{"formula": "TlOCl", "sg": "Pmmn", "case": "sheet, 2 layers", "xc": "DFT-LDA", "electron affinity [eV]": 6.64}
{"formula": "orthorhombic Rb2PdF2Cl2", "sg": "Pmm2, no. 25", "xc": "r2SCAN meta-GGA", "computed widest gap near the Fermi level [eV]": 2.043, "computed gap between filled and empty levels [eV]": 1.829}
{"formula": "monoclinic MgMnF4", "sg": "P21/c, no. 14", "case": "substitutional O on the F site (next to 1 Mg and 2 Mn), 1 out of 24", "xc": "r2SCAN meta-GGA", "net spin moment of the cell [μB]": 1, "largest spin moment on one atom [μB]": 4.391}
{"formula": "rhombohedral Al4C3", "sg": "R-3m", "case": "Sb substituting for Al (site 1 of 2), 1 in 28", "experimental value": "undoped Al4C3 (R-3m): band gap 2.3 eV (single crystal, optical absorption)", "xc": "DFT (PBEsol)", "computed widest gap near the Fermi level [eV]": 1.437, "computed gap between filled and empty levels [eV]": 0.000}
{"formula": "monoclinic rubidium superoxide(010) surface", "sg": "C2/c, no. 15", "case": "6.8 Å slab", "xc": "r²SCAN+D3(BJ)", "surface energy [J/m2]": 0.32}
{"formula": "tetragonal iron trigallide", "sg": "P42/mnm, no. 136", "case": "substitutional Re on the Fe site, 1 out of 8", "xc": "DFT (PBEsol)", "computed gap between filled and empty levels [eV]": 0.000}
{"formula": "hexagonal YH3O3(10-10) surface", "case": "10.8 Å slab", "xc": "DFT-LDA", "remark": "doubtful: the cell isn't fully relaxed", "ionization potential [eV]": 5.84}
{"formula": "tetragonal SrCaZn2Cl8", "sg": "I-4, no. 82", "xc": "DFT (PBEsol)", "bulk modulus [GPa]": 40}
{"formula": "orthorhombic In2SnMoO8", "sg": "Cmmm, no. 65", "xc": "HSE12", "computed smallest direct gap [eV]": 3.060}
{"formula": "TaVPt6", "sg": "P4/mmm", "xc": "PBEsol+DMFT", "largest lasting moment of a d shell in the paramagnet [μB]": 2.229, "largest instantaneous moment of a d shell [μB]": 2.651}
{"formula": "tetragonal platinum", "sg": "I4/mmm, no. 139", "case": "Au at a substitutional site, 1 out of 32", "xc": "r2SCAN meta-GGA", "density of states within about 0.4 eV of the Fermi level [states/eV per atom]": 1.040}
{"formula": "orthorhombic FeCoAl12", "sg": "Amm2, no. 38", "xc": "HSE06 hybrid DFT", "density of states within about 0.4 eV of the Fermi level [states/eV per atom]": 0.282}
{"formula": "tetragonal LaLuO2Te", "sg": "I4mm, no. 107", "xc": "r²SCAN+rVV10", "volume [Å³/atom]": 19.9}
{"formula": "orthorhombic barium trisulfide(100) surface", "sg": "Aea2, no. 41", "case": "10.3 Å slab", "xc": "r²SCAN+D4", "ionization potential [eV]": 4.44}
{"formula": "Ti2ZnN MAX phase", "xc": "r2SCAN meta-GGA", "lattice constant a [Å]": 3.004, "lattice constant c [Å]": 13.31, "density [g/cm³]": 5.589, "mean distance to the nearest neighbour [Å]": 2.251, "shortest distance between two atoms [Å]": 2.067}
{"formula": "trigonal CsAgPbF6", "sg": "P312, no. 149", "xc": "HSE06 hybrid DFT", "computed gap between filled and empty levels [eV]": 3.481}
{"formula": "tetragonal SrNi2Ge2(101) surface", "sg": "I4/mmm, no. 139", "case": "3.8 Å slab", "xc": "HISS", "remark": "doubtful", "work function [eV]": 4.52}
{"formula": "tetragonal FeIr5", "sg": "P4/mmm, no. 123", "case": "substitutional Ni on the Fe site, 1 out of 8", "xc": "MACE-MPA-0 (machine-learned potential)", "substitution energy [eV]": 0.05}
{"formula": "monoclinic CrRu2", "sg": "C2/m, no. 12", "xc": "r²SCAN+rVV10", "volume [Å³/atom]": 12.8}
{"formula": "Co2NiPt7Pd2", "sg": "I4mm", "xc": "EAM (force field)", "bulk modulus [GPa]": 254}
{"formula": "monoclinic Au4Ag3In2(100) surface", "sg": "C2/m, no. 12", "case": "8.8 Å slab", "xc": "r2SCAN meta-GGA", "remark": "doubtful", "density of states within about 0.2 eV of the Fermi level [states/eV per atom]": 0.304}
{"formula": "FeP4", "case": "(110) film, about 9 Å thick, with Sb for the outermost P", "xc": "HSE12", "ionization potential [eV]": 5.10}
{"formula": "orthorhombic TaPt2", "sg": "Pnma, no. 62", "experimental value": "TaPt2 (Cmcm): volume 15.90 Å³/atom (diffraction)", "xc": "r²SCAN+D3(BJ)", "volume [Å³/atom]": 15.7}
{"formula": "LaPdSi", "sg": "I41md", "xc": "PET-OMAD-S (machine-learned potential)", "elastic constant C44 [GPa]": 21.81, "Poisson's ratio (Hill average)": 0.405, "longitudinal speed of sound in a polycrystal [km/s]": 4.155, "transverse speed of sound in a polycrystal [km/s]": 1.661, "elastic Debye temperature [K]": 201.2}
{"formula": "tetragonal Cu9ZnGa2", "sg": "P4/mmm, no. 123", "xc": "DFT-LDA", "density of states within about 0.4 eV of the Fermi level [states/eV per atom]": 0.286}
{"formula": "rhombohedral LiFePb2O6", "sg": "R3, no. 146", "xc": "LDA+SOC", "magnetic moment [μB/atom]": 0.12}
{"formula": "2H-niobium diselenide", "sg": "P63/mmc, no. 194", "case": "substitutional Cl on the Se site, 1 out of 16", "xc": "rev-vdW-DF2", "remark": "doubtful: the cells may differ in a second way, such as a distortion that only some of them made, so their differences needn't come from the stated change", "density of states within about 0.4 eV of the Fermi level [states/eV per atom]": 0.635}
{"formula": "orthorhombic V2Ni3(110) surface", "sg": "Cmcm, no. 63", "case": "8.3 Å slab", "xc": "DFT (PBEsol)", "work function [eV]": 3.97}
{"formula": "monoclinic PdF5", "sg": "C2/c, no. 15", "xc": "r²SCAN+D3(BJ)", "lattice constant a [Å]": 9.260, "lattice constant b [Å]": 4.826, "lattice constant c [Å]": 7.028}
{"formula": "orthorhombic Cs3H2F(001) surface", "sg": "Immm, no. 71", "case": "19.6 Å slab", "xc": "DFT (PBEsol)", "surface energy [J/m2]": 0.23}
{"formula": "tetragonal K2LiScCl6(100) surface", "sg": "I4/m, no. 87", "case": "10.3 Å slab", "xc": "r2SCAN meta-GGA", "electron affinity [eV]": 3.62}
{"formula": "orthorhombic LaYO3", "sg": "Pnma", "case": "Pb substituting for Y, 1 in 8", "xc": "PBE0", "computed widest gap near the Fermi level [eV]": 2.479, "computed gap between filled and empty levels [eV]": 1.366, "net spin moment of the cell [μB]": 1, "largest spin moment on one atom [μB]": 0.294}